First-principles data

compound, symmetry, case, experiment, functional, remark, E_f [eV per atom]
BN, Fmm2, "isolated sheet, layer number N = 1", -, TPSS, doubtful: it includes the strain energy of another functional's geometry, -1.27
TaZr3Si4, Pm, -, -, DFT-PBE, -, -0.81
ScSbSeTe2, R3m, "isolated sheet, layer number N = 1", -, r2SCAN+D3(BJ), -, -0.75
TaGeSi, P3212, -, -, DFT-PBEsol, -, -0.42
ZnSiN2, R3m, -, -, DFT-PBEsol, -, -0.62
TaWMo2S8, Cm, -, -, r2SCAN+rVV10, doubtful: it includes the strain energy of another functional's geometry, -1.08
2H-LiNbS2, P6_3/mmc, -, -, DFT-PBEsol, -, -1.43
GeSb2Te4, R3m, -, "GeSb2Te4 (layered tetradymite-like, R-3m): formation enthalpy = -79.14 kJ/mol (298 K, silver-saturated, extrapolated from 455-505 K, EMF of galvanic cells)", MACE-MPA-0 (machine-learned potential), doubtful: it includes the strain energy of another functional's geometry, -0.14
ZrNb2Ga9, C2/m, -, -, PET-OMat-S (machine-learned potential), -, -0.34
GeSiO4, C222_1, -, -, DFT-PBE, doubtful: it includes the strain energy of another functional's geometry, -2.10
Ga4AlP5, R3m, -, -, MACE-MPA-0 (machine-learned potential), -, -0.47
Cu2InAlO4, P-3m1, -, -, DFT-PBEsol, -, -1.55
tetragonal ZrOS, P4/nmm, -, -, DFT-PBE, doubtful: it includes the strain energy of another functional's geometry, -2.49
In3Al2P3As2, R3m, -, -, r2SCAN+D4, doubtful: it includes the strain energy of another functional's geometry, -0.46
Ti2PtAu, P4/mmm, -, -, DFT-PBE, doubtful: it includes the strain energy of another functional's geometry, -0.61
Au5Ag, C2/m, -, -, DFT-PBE, -, -0.03
ScBSO2, Cc, -, -, DFT-PBE, -, -2.33
Pb3S2Se, C2/m, -, -, DFT (LDA), doubtful: it includes the strain energy of another functional's geometry, -0.67
In3GaP2Sb2, Fmm2, -, -, DFT-PBEsol, -, -0.11
1T-Nb2CS2, -, "isolated sheet, layer number N = 1", -, PET-OMat-S (machine-learned potential), doubtful: it includes the strain energy of another functional's geometry, -0.87
HfTi3S8, Cmmm, -, -, DFT-PBE, -, -1.23
BaCa2F6, P-3m1, -, -, SevenNet-l3i5 (machine-learned potential), -, -3.91
CrB-type SrSi, Cmcm, -, "formation enthalpy = -103.4 kJ/mol (powder, 298 K, Knudsen effusion mass spectrometry and weight loss)", DFT-PBEsol, doubtful: it includes the strain energy of another functional's geometry, -0.51
Cr3Si-type Nb3Sb, -, -, -, DFT-PBE, -, -0.29